Simulation summary

When ordered Sr0.5Ca0.5TiO3 (I-42m) is calculated with DFT-HSE06, the computed energy gap is 3.60 eV. We ran DFT-HSE06 on the η-UO3(100) surface (slab thickness = 5.2 Å) and found that its nearest-neighbor distance averaged over all atoms is 1.870 Å, its distance between the top and bottom atomic planes of the slab is 5.602 Å and its minimum nearest-neighbour distance is 1.745 Å. We ran DFT-r2SCAN on the ScCuSnS3(110) surface (Cmc21) (slab thickness = 3.6 Å) and found that its computed energy gap is 1.75 eV. When the ordered Mg0.25Cd0.25Zn0.5Se(010) surface (Cm) (slab thickness = 10.3 Å) is calculated with DFT-PBEsol, the surface energy per unit area is 0.40 J m⁻². When a substitutional Mo impurity (site 1 of 2) in 4H hexagonal Ag (1/36 substitution) is calculated with DFT-PBEsol, the doped-site bond distance d_avg, averaged over the 12 nearest neighbours is 2.853 Å and the atomic volume change ΔΩ/Ω_0 is -0.022 %. When Sr2AgPdAu8 (P-6m2) is calculated with DFT-r2SCAN, the computed energy gap is 0.00 eV. We ran DFT-r2SCAN on In-site Zn (16-fold site) in Cu7In6 (R-3m) (1/24 substitution) and found that its a-axis length is 5.221 Å, its c-axis length is 27.06 Å, its doped-site bond distance d_avg, averaged over the 16 nearest neighbours is 2.972 Å and its atomic volume change ΔΩ/Ω_0 is -0.735 %. When the Ru2Co3Al5(110) surface (P4/mmm) (slab thickness = 8.2 Å) is calculated with DFT-PBEsol, the E_vac − E_F is 4.85 eV. When the (100) surface of Pd4Cu3Sn2 (C2/m) (8.0 Å film) is calculated with DFT-HSE06, the E_vac − E_F is 4.37 eV. When Ca substituting for La in LaRuCo2 (R3m) (1 in 8) is calculated with DFT-r2SCAN, the electronic DOS in a window of about ±0.4 eV centered on the Fermi energy is 0.775 states/eV per atom, the spin polarization near E_F is -27.01 %, the total spin magnetic moment of the cell is 23.84 Bohr magnetons and the maximum site-projected spin moment is 1.549 Bohr magnetons. We ran DFT (LDA) on neutral Sn on the Ta site (site 1 of 2) in Ta3Sn (P4/mmm) (supercell of 32 atoms) and found that its electronic DOS in a window of about ±0.4 eV centered on the Fermi energy is 0.694 states/eV per atom. We ran DFT (LDA) on Se-site Sb (site 4 of 6) in a sheet of PdZrWSe6 (1/18 substitution) (remark: doubtful: it includes the strain energy of another functional's geometry) and found that its ΔE_sub is 0.75 eV. We ran DFT-PBEsol on the In2Te(001) surface (C2/m) (slab thickness = 12.4 Å) and found that its electronic DOS in a window of about ±0.2 eV centered on the Fermi energy is 0.254 states/eV per atom. We ran DFT-HSE06 on ordered Ge0.2Si0.8 (I41/amd) and found that its a-axis length is 3.873 Å, its c-axis length is 27.38 Å, its ρ_calc is 2.992 g/cm3, its nearest-neighbor distance averaged over all atoms is 2.364 Å and its smallest separation between two non-hydrogen atoms is 2.357 Å. We ran DFT-r2SCAN on PdHg (P213) and found that its atomic volume is 18.1 A^3/atom. Experimentally, PdHg (P4/mmm) has a volume of 16.95 Å³/atom (diffraction). When Re substituting for Ge in GeS2 (I-42d) (1 in 10) is calculated with r²SCAN0, the computed electronic gap between occupied and empty levels is 2.636 eV, the total spin magnetic moment of the cell is 1 Bohr magnetons and the maximum site-projected spin moment is 0.735 Bohr magnetons. When Ag substituting for Ni in SrCuNiP2 (I-4m2) (1 in 5) is calculated with mBEEF (remark: doubtful: it includes the strain energy of another functional's geometry), the ΔE_sub is 0.78 eV. We ran DFT (LDA) on neutral Cs on the Rb site in CsRbK2OI2 (I4mm) (35-atom simulation cell, with respect to the elemental phases) (remark: doubtful: it includes the strain energy of another functional's geometry) and found that its formation energy is -0.19 eV. When the (11-20) surface of Sn2Ge3SeTe4 (R3m) (4.3 Å film) is calculated with rev-vdW-DF2, the electron affinity is 4.06 eV. When a sheet of Cu2CrS4 (I-42m) (2 layers) is calculated with optB88-vdW, the E_vac − E_VBM is 5.54 eV. We ran DFT-PBEsol on a neutral As monovacancy in SrPd2SiAs (I4mm) (25-atom simulation cell, with respect to the elemental phases) and found that its formation energy is 2.29 eV. We ran mBEEF on K substituting for Sr in SrLaAuSTe2 (Cmcm) (1 in 6) (remark: doubtful: the cells may differ in a second way, such as a distortion that only some of them made, so their differences needn't come from the stated change) and found that its computed widest band gap in the vicinity of the Fermi level is 1.327 eV and its computed electronic gap between occupied and empty levels is 0.000 eV. We ran MN12-SX on Hf-site Y in Hf2Cr3Si (P63/mmc) (25% Y doping) and found that its electronic DOS in a window of about ±0.4 eV centered on the Fermi energy is 0.678 states/eV per atom. We ran mBEEF on Ga-site Cr in cubic GaN (12.5% Cr doping) and found that its total spin magnetic moment of the cell is 3 Bohr magnetons and its maximum site-projected spin moment is 2.891 Bohr magnetons. When HfAuIn (Cmcm) is calculated with mBEEF (remark: doubtful: it includes the strain energy of another functional's geometry), the E_form is -0.41 eV/atom. When Pd substituting for Cu in SrYCuSe3 (Cmcm) (25% Pd) is calculated with DFT-HSE06, the computed widest band gap in the vicinity of the Fermi level is 1.627 eV and the computed electronic gap between occupied and empty levels is 0.000 eV. We ran DFT (LDA) on Te-site P (site 2 of 3) in Sb4Te3 (C2/m) (1/18 substitution) (remark: doubtful: it includes the strain energy of another functional's geometry) and found that its ΔE_sub is 0.72 eV. We ran DFT-r2SCAN on the (100) surface of ScPd5Ag2 (I4/mmm) (4.0 Å film) and found that its E_vac − E_F is 4.49 eV. When WCo4 (I4/m) is calculated with MS0, the electronic DOS in a window of about ±0.4 eV centered on the Fermi energy is 0.510 states/eV per atom, the spin polarization near E_F is -43.61 % and the maximum site-projected spin moment is 1.385 Bohr magnetons. We ran DFT-HSE06 on Cd4Se3Te (Pm) and found that its computed widest band gap in the vicinity of the Fermi level is 1.224 eV and its computed electronic gap between occupied and empty levels is 1.224 eV. When Se-site I (site 3 of 3) in a sheet of VPtSe3Te (5.56% I doping) is calculated with DFT-r2SCAN (remark: doubtful), the E_vac − E_F is 5.08 eV. When Fe4CoPdNi2 (I4mm) is calculated with DFT-PBEsol, the elastic stiffness constant C13 is 176.4 GPa, the elastic stiffness constant C33 is 300.8 GPa, the elastic stiffness constant C44 is 131.7 GPa, the maximum site-projected spin moment is 2.678 Bohr magnetons, the ν_VRH is 0.313 and the longitudinal wave velocity of the polycrystalline aggregate is 5.989 km s⁻¹.